DFT results

crystal & symmetry & case & experiment & theory & remark & volume [Å³ per atom] \\
\hline
Nb$_3$VO$_8$ & Pmmm & - & - & DFT (PBEsol) & doubtful & 11.3 \\
Zr$_4$C$_2$AsSe & P$\bar{6}$m2 & - & - & PET-MAD-S 1.6 (machine-learned potential) & - & 16.4 \\
1T-SiTe2 & P-3m1 & -1.5% uniaxial strain along [11-20] & - & r²SCAN+D3(BJ) & - & 27.6 \\
CsCuF6 & R-3 & - & - & DFT (r2SCAN) & - & 16.4 \\
La$_3$Ru$_2$Zn$_4$ & C2/m & - & - & DFT (r2SCAN) & - & 22.1 \\
C15 ZrMo$_2$ & Fd$\bar{3}$m & - & volume = 17.92 Å³/atom (diffraction) & DFT (LDA) & - & 17.5 \\
CaLaAu$_2$Pb$_2$ & P$\bar{3}$m1 & - & - & MACE-MPA-0 (machine-learned potential) & - & 26.2 \\
ScCu2Zn & P4/mmm & P4/mmm order with 33% unlike pairs & - & DFT (PBEsol) & - & 14.5 \\
CaAuP & P6$_3$/mmc & - & volume = 20.47 Å³/atom (diffraction) & DFT (PBEsol) & - & 20.3 \\
V$_2$WMo$_2$ & R$\bar{3}$m & - & - & hybrid DFT (HSE06) & - & 14.5 \\
Pd$_3$Al$_5$ & Pmmm & - & - & DFT (r2SCAN) & - & 14.6 \\
ordered ScAs$_{0.5}$Sb$_{0.5}$ & P6$_3$/mmc & - & - & DFT (r2SCAN) & - & 23.1 \\